- cristobalite-type PNO in I2₁2₁2₁: HSEsol calculated direct band gap 7.155 eV
- barium strontium lead telluride BaSrPb₄Te₆ in C2/m: MN15-L calculated direct band gap 1.567 eV
- PbHfO₃ (lead hafnium oxide) in R3m, pressurized to 15 GPa: HSE06 calculated direct band gap 3.951 eV; vs measured: PbHfO3 (perovskite, Pbam) at ambient pressure: band gap = 3.4 eV (optical measurement)
- Ba2HgP2 in I4/mmm: HSE06 calculated direct band gap 1.352 eV
- lithium scandium iridium phosphide LiScIrP in F-43m: HSE06 calculated direct band gap 0.810 eV
- SrNb₂O₆ (strontium metaniobate) in C2/m: LDA calculated direct band gap 3.591 eV; vs measured: SrNb2O6 (P21/c): band gap = 4.18 eV (powder, UV-vis diffuse reflectance absorption edge)
- Hf4Au4InGa3 in P-43m, at 4 GPa: HSE06 calculated direct band gap 0.776 eV
- ordered Ga₀.₇₅Al₀.₂₅N in P-43m: HSE06 calculated direct band gap 3.639 eV; vs measured: Ga0.75Al0.25N (alloy, P63mc): band gap = 3.95 eV (film, 106 nm, 300 K, spectroscopic ellipsometry)
- Ca₃BAsO₃ in P6₃/mmc: HSE06 calculated direct band gap 3.050 eV
- PtS (platinous sulfide) in P4₂/m, -0.75% isotropic strain within the (001) plane: HSE06 calculated direct band gap 1.356 eV, strain-induced change in total energy 1.627 meV/atom, mean in-plane stress σ∥ (positive = tensile) -2.046 GPa; vs measured: unstrained PtS (P42/mmc): optical gap = 0.8 eV (300 K, direct)
- copper indium scandium oxide Cu₂InScO₄ in P2/m: HSE06 calculated direct band gap 2.849 eV
- Ga₂BP₃ in Imm2: optB88-vdW calculated direct band gap 1.250 eV
- barium arsenide BaAs in P-6m2, in the unit cell of BaSb: B3LYP calculated direct band gap 1.627 eV
- ordered Si₀.₅Ge₀.₅O₂ in P2/c: HSE06 calculated direct band gap 5.502 eV
- MgLi2SiTe4 in I-42m, +1% uniaxial strain along [100]: r2SCAN0 calculated direct band gap 3.128 eV
- rubidium calcium thorium sulfide Rb₂CaThS₄ in P2/m: r2SCAN calculated direct band gap 2.815 eV